First-principles data

crystal, symmetry, system, method, remark, calculated band-gap energy [eV], lab value
Zr2CB, P4/mmm, on the lattice of Zr2CN, LDA, -, 0.00, -
KLaTi₂O₆, P4/mmm, +2.4% biaxial strain in the (001) plane, WC, -, 1.72, -
Ta4InAlC2, P-6m2, -, r²SCAN, -, 0.00, -
Hf₄S₇Te, R3m, -, GGA-PBEsol, doubtful: the gap is so narrow that the bands may be crossed or inverted, 0.09, -
tetragonal platinum(II) sulfide, -, +2% biaxial strain in the (001) plane, LDA, -, 0.45, "unstrained PtS (P42/mmc): optical gap = 0.8 eV (300 K, direct)"
cinnabar (HgS), P3221, -, r²SCAN, -, 1.48, "band gap = 2.1 eV (cinnabar (alpha), direct)"
Ti₃CoSi₃Ge, Pm, -, GGA-PBEsol, -, 0.00, -
rhombohedral potassium niobate, R3m, +0.5% uniaxial strain along [11-20], GW (G0W0 from PBE), -, 3.73, -
γ-silicon nitride, Fd3̄m, -, PBE0@PBE, -, 5.43, band gap = 4.8 eV (c (cubic))
GeBiSbSe4, I-4m2, -, mBJ, -, 0.00, -
MgSnO2, I4mm, -, GW (G0W0 from PBE), -, 3.14, -
SnC, P63mc, -, revPBE, -, 1.18, -
ZrMo2O8, -, sheet, r²SCAN, -, 3.67, -
GeSi₂N₄, R3m, "+2.4% uniaxial strain along [1-100], other dimensions held", LDA, -, 2.19, -
BiFeS3, R3m, -, GGA-PBE, -, 0.00, -
WMoSe2Te2, P-6m2, -, HSE06@PBE, -, 0.98, -
GaBN₂, R3m, at 20 GPa, r²SCAN, -, 3.26, -
NbWS₂Se₂, Pm, -, LDA, -, 0.00, -
10H-zinc sulfide, P6₃mc, -1.5% uniaxial strain along [11-20], GGA-PBEsol, -, 2.05, "unstrained ZnS (sphalerite, F-43m): band gap = 3.6 eV"
cubic cesium antimonide, Fm3̄m, +2.4% biaxial strain in the (110) plane, HSE03, -, 0.89, "unstrained Cs3Sb (DO3, Fm-3m): band gap = 1.6 eV"
Ba₂InBi, Amm2, +3.6% shear strain between [100] and [001], revPBE+D3(BJ), -, 0.00, -
rock-salt sodium bromide, -, -, MS2, -, 5.00, band gap = 7.1 eV
InAl₂As₃, P3m1, -, HSE, -, 1.34, -
ZnWO₃, R3̄c, -, r²SCAN, -, 0.00, -